cadmium antimonide (#61) was studied in PBE, where its a-axis lattice constant equals 6.601 angstrom, its lattice constant b equals 8.415 angstrom, its unit-cell parameter c equals 8.720 angstrom, its theoretical density equals 6.422 g/cm^3, its mean nearest-neighbor separation equals 2.854 angstrom and its minimum first-shell coordination distance d_min of Sb equals 2.853 angstrom. In the lab, it shows a = 6.47 Å (300 K, on the paper's own axes) and a density of 6.92 g/cm³ (orthorhombic). Within PET-OMAD-S (machine-learned potential), Ti2SiGe (#10) ((001) biaxial strain, ε = +1.5%) is found to have a mean atomic volume of 15.1 Å³/atom. Within HSE06@PBE, Ga2AlN3 (#71) (+1% [001] uniaxial strain, lateral dimensions fixed) is found to have a computed band gap Eg of 2.41 eV. In experiments on Ga2AlN3 (alloy, P63mc), the band gap is 4.09 eV (film, photoluminescence peak). NaMgPt4 (#174) was studied in optB88-vdW (remark: doubtful: it includes the strain energy of another functional's geometry), where its ΔEf equals -0.32 eV atom⁻¹. Within HSE06@PBE, NaTlZn2F6 (#25) (under 5 GPa) is found to have a computed band gap Eg of 5.20 eV. Within PBEsol, RbN2 (#139) is found to have a DOS within ~0.2 eV of EF of 0.640 states/eV per atom, a Fermi velocity averaged over the Fermi surface of 3.412 10⁵ m/s, a c11 of 24.62 GPa, a c12 of 28.57 GPa, a c13 of 0.64 GPa and a c33 of 100.5 GPa. Within PET-OMat-S (machine-learned potential), LuYO3 (P3m1) (+0.5% uniaxial strain along [11-20]) is found to have an E_strain of 0.031 meV atom⁻¹ and a uniaxial stress (tension positive) of 0.187 GPa. InSc3N4 (#25) ((001) biaxial strain, ε = +3%) was studied in r2SCAN, where its maximum first-shell bond length around scandium equals 2.345 angstrom and its lattice strain Δd/d0 of the (001) planes equals -3.507 %. HfNi12Ga3 (#123) was studied in LDA, where its highest spin magnetic moment among all atomic sites equals 0.000 μB. GeSi4C5 (#160) was studied in PBEsol, where its mean atomic volume equals 10.6 Å³/atom. Within rSCAN, SrSc2TiO6 (#155) is found to have a computed band gap Eg of 2.57 eV. Within r2SCAN, a two-dimensional crystal of InGaS2 (under an in-plane biaxial strain of +2%) (remark: doubtful) is found to have a valence band maximum below the vacuum level of 6.36 eV. MgZnS2 (#156) was studied in PBE, where its theoretical density equals 2.951 g/cm^3, its mean nearest-neighbor separation equals 2.386 angstrom, its a-axis lattice constant equals 3.943 angstrom, its unit-cell parameter c equals 6.427 angstrom and its average distance from the Mg site to its 4 nearest neighbors equals 2.438 angstrom. TaSiC2 (#156) was studied in PBE, where its DOS within ~0.4 eV of EF equals 0.297 states/eV per atom. Within r2SCAN, a two-dimensional crystal of Sb2Ge3O9 (uniaxial strain εyy = +0.5%, y in-plane and ⊥ shortest lattice vector) is found to have an in-plane transverse strain of 0.121 %. Sn3Ge3Si2 (#25) was studied in PBEsol, where its mean atomic volume equals 26.3 Å³/atom. LiBaBi (P-6m2) was studied in PBEsol, where its average electron effective mass equals 0.07 m0. 2H-WSSe (#186) ((0001) biaxial strain, ε = -2%) was studied in GFN1-xTB (tight binding), where its E_strain equals 10.11 meV atom⁻¹ and its mean biaxial stress (tension positive) equals -4.750 GPa. Within GW (G₀W₀@PBE), wurtzite beryllium selenide is found to have a computed lowest direct band-gap energy E_dir of 5.291 eV. Experimentally, BeSe (zincblende, F-43m) has a smallest direct gap of 5.5 eV (direct gap at zone centre). Cs2AgGaCl6 (#164) (+2.4% [0001] uniaxial strain, lateral dimensions fixed) was studied in PBE, where its average electron effective mass equals 0.73 m0. Within revPBE, Sb (Im-3m) (remark: doubtful: it includes the strain energy of another functional's geometry) is found to have a total energy with respect to the Pm-3m structure of 179.7 meV atom⁻¹. Within PBEsol, GeSiO4 (C2221) is found to have a computed band gap Eg of 4.33 eV. Within vdW-DF, KLaSn2O6 (P4/mmm) is found to have an average electron effective mass of 0.22 m0. Within HSE06@PBE, Li2TaNbO6 (R3) (-0.75% biaxial strain in the (0001) plane) is found to have a computed lowest direct band-gap energy E_dir of 5.495 eV. Within PBEsol, columbite-type tin dioxide ((010) biaxial strain, ε = -1%) is found to have a lowest optical-branch frequency at the BZ center (negative for an imaginary mode) of 137.8 1/cm, a ⟨ε∞⟩ of 4.715 and a polarization-averaged long-wavelength refractive index of 2.171. Measurements on unstrained SnO2 (P42/mnm) find an electronic permittivity of 4.1 (approximate value). Measurements on unstrained SnO2 (tetragonal, P42/mnm) find a refractive index of 1.996 (at 589 nm). Within PBE, zinc-blende SiGe ([110]–[001] shear strain: +5.4%) (remark: doubtful: the gap is so narrow that the bands may be crossed or inverted) is found to have a computed band gap Eg of 0.14 eV. In experiments on Si0.5Ge0.5 (alloy, amorphous), the optical gap is 1.43 eV (film, hydrogenated a-Si,Ge:H, about 50 at.% Ge, magnetron sputtered, Tauc plot). LiSb2 (#63) was studied in PBEsol, where its computed band gap Eg equals 0.00 eV. Within PBE+D3(BJ), ZnCd3S4 (Cm) (+1% uniaxial strain along [001]) is found to have a mean atomic volume of 23.9 Å³/atom. Within PBE, Fe3Co (#65) (ε_[010] = -3%, uniaxial) is found to have an a-axis lattice constant of 2.882 angstrom, a lattice constant b of 3.908 angstrom, a unit-cell parameter c of 8.064 angstrom, a theoretical density of 8.280 g/cm^3, a mean nearest-neighbor separation of 2.428 angstrom and a minimum first-shell coordination distance d_min of Fe of 2.428 angstrom. Within SevenNet-0 (machine-learned potential), Sr2TiRuO6 (#87) (ε_[001] = -1.5%, uniaxial) is found to have a mean atomic volume of 12.3 Å³/atom. ScZnInO4 (R3m) (+1.5% shear strain between [0001] and [1-100]) was studied in LDA, where its hole eff. mass (directional harmonic avg.) equals 1.846 m0, its E_strain equals 0.462 meV atom⁻¹ and its shear stress τ equals 0.802 GPa. Within GFN1-xTB (tight binding), WMo3S4Se4 (#6) ((001) biaxial strain, ε = +2%) (remark: doubtful: it relaxed to a cell whose proportions differ from the given one's by over 8%) is found to have a mean atomic volume of 19.2 Å³/atom.